Calculated properties

Formula & Symmetry & Functional & Volume [Å³ per atom] & measured \\
\hline
BeSO4 & I-4, no. 82 & HSE06+D3 & 11.3 & volume = 11.59 Å³/atom (diffraction) \\
vacancy-ordered double perovskite Cs2TeBr6 & Fm-3m, no. 225 & B3LYP & 42.7 & volume = 35.85 Å³/atom (diffraction) \\
tetragonal zircon VBiO4 & - & BLYP & 15.2 & volume = 14.63 Å³/atom (diffraction) \\
ThS & Fm-3m & LAK & 24.3 & volume = 22.93 Å³/atom (diffraction) \\